Calculated properties

Task: estimate the DFT-r2SCAN result for AgSn [R-3m].
Answer: electronic DOS in a window of about ±0.4 eV centered on the Fermi energy 0.316 states/eV per atom

Task: estimate the DFT-PBEsol result for triclinic Ge2SnSiO8 [P1] ((1+1) SL).
Answer: E_f -1.8 eV/atom

Task: estimate the DFT-r2SCAN result for trigonal Zn4TeSSe2 [P3m1] ((3+3) SL).
Answer: harmonic mean of the directional hole effective masses 0.325 m_e

Task: estimate the DFT-PBE result for tetragonal Pd2LaGe2 [I4/mmm].
Answer: E_f -0.8 eV/atom

Q: What does DFT-PBE give for zinc-blende GaP?
A: The lattice constant a is 5.504 angstrom, the crystallographic density Dx is 4.012 g/cm³, the mean nearest-neighbor separation is 2.383 angstrom and the mean separation ⟨d⟩ between phosphorus and its 4 closest neighbors is 2.383 angstrom.
Experiment gives it a = 5.45 Å (zinc blende) and a density of 4130 kg/m³, or 4.13 g/cm³ (cubic -43m).

Q: What does DFT-PBEsol give for tetragonal ZnMgCd2O4 [P-4m2] ((1+1) SL)?
A: The effective mass of electrons is 0.11 m_e.

Task: estimate the DFT-PBE result for Si3CSn2 [I-4m2].
Answer: electronic DOS in a window of about ±0.4 eV centered on the Fermi energy 0.350 states/eV per atom

Q: What does DFT-PBEsol give for monoclinic Pd2SiGe [P2_1/c] ((2+2) SL)?
A: The crystallographic density Dx is 8.562 g/cm³, the mean nearest-neighbor separation is 2.455 angstrom, the lattice constant a is 6.900 angstrom, the lattice parameter b is 6.194 angstrom, the c is 5.692 angstrom and the cell angle beta (conventional cell) is 90.06 deg.

Q: What does PET-OMat-S (machine-learned potential) give for MoNiCuIr [Pmmm]?
A: The E_f is 0.1 eV/atom.

Task: estimate the rSCAN result for TiTaRu2 [P4/mmm] (remark: doubtful).
Answer: electronic DOS in a window of about ±0.4 eV centered on the Fermi energy 0.655 states/eV per atom

Q: What does DFT-PBEsol give for tetragonal Al2Fe4WV [P4/mmm] ((1+1) SL)?
A: The V/N is 12 Å^3/atom.

Q: What does DFT (LDA) give for a sheet of WSSe (remark: doubtful)?
A: The E_vac − E_VBM is 5.3 eV.

Task: estimate the r2SCAN+D3(BJ) result for a freestanding sheet of Al2GeI2 (2L, parallel, top-layer I over bottom-layer Ge).
Answer: electron work function 4.5 eV

Task: estimate the DFT-PBE result for CsInCl3 [Fm-3m].
Answer: E_f -1.5 eV/atom

Q: What does PET-OMat-S (machine-learned potential) give for MnSnNP [P3m1]?
A: The E_f is 0.1 eV/atom.

Q: What does SevenNet-l3i5 (machine-learned potential) give for Ba2TiSnO6 [P4/mmm]?
A: The E_f is -2.6 eV/atom.

Task: estimate the DFT-PBE result for Mg3AsP [P-42m] (2 + 2 superlattice).
Answer: effective mass of electrons 0.12 m_e

Q: What does DFT (LDA) give for trigonal PtPdCs4C4 [P-3m1] ((1+1) SL) (remark: doubtful)?
A: The effective mass of electrons is 0.42 m_e.

Task: estimate the DFT-PBEsol result for rhodochrosite (MnCO3) [R-3c] (remark: not the ground state).
Answer: largest local magnetic moment (spin contribution) 4.166 Bohr magnetons
Experiment gives it an ordered moment of 5 μB (calcite, for Mn).

Task: estimate the DFT-PBE result for zinc-blende SiGe ((1+1) SL).
Answer: V/N 22 Å^3/atom

Task: estimate the DFT-PBEsol result for monoclinic CuLiClBr [Pm] ((2+2) SL).
Answer: V/N 21 Å^3/atom

Q: What does DFT-HSE06 give for a sheet of C (two layers, parallel, C over C) (remark: doubtful: it includes the strain energy of another functional's geometry)?
A: The interlayer binding energy Eb of the two sheets is -0.049 J/m2.

Q: What does DFT-PBEsol give for hexagonal IrCo3 [P6_3/mmc]?
A: The calculated VBM–CBM gap is 0.0 eV.

Q: What does DFT-PBE give for trigonal Pb2Al4CaBaSi2 [P3m1] ((1+1) SL)?
A: The E_f is -0.1 eV/atom.

Q: What does DFT (LDA) give for a freestanding sheet of Zn2AsBr (180°-twisted bilayer, Br-on-Br stacking) (remark: doubtful)?
A: The electron work function is 4.4 eV.

Q: What does DFT-HSE06 give for a freestanding sheet of MoSeTe (two monolayers stacked with a 180° twist, tellurium over hollow sites)?
A: The calculated VBM–CBM gap is 1.2 eV.

Q: What does DFT-r2SCAN give for 6R-TaSe2 [R3m]?
A: The calculated VBM–CBM gap is 0.0 eV.
In the lab, TaSe2 (2H, P63/mmc) shows a band gap of 0 eV (a metal, no gap).

Q: What does DFT-PBEsol give for rhombohedral InBNSb [R3m]?
A: The E_f is 0.1 eV/atom.

Task: estimate the PET-OMAD-S (machine-learned potential) result for monoclinic Ga3InAs2SbP [Pm] ((2+2) SL).
Answer: V/N 25 Å^3/atom

Q: What does revPBE give for HfTiN [Pmn21]?
A: The electronic DOS in a window of about ±0.4 eV centered on the Fermi energy is 0.498 states/eV per atom.

Q: What does DFT (LDA) give for orthorhombic PbSnSSe [Pmn2_1] ((4+4) SL)?
A: The E_f is -0.5 eV/atom.

Q: What does optB88-vdW give for rhombohedral Ga2CO [R3m]?
A: The electronic DOS in a window of about ±0.4 eV centered on the Fermi energy is 0.115 states/eV per atom.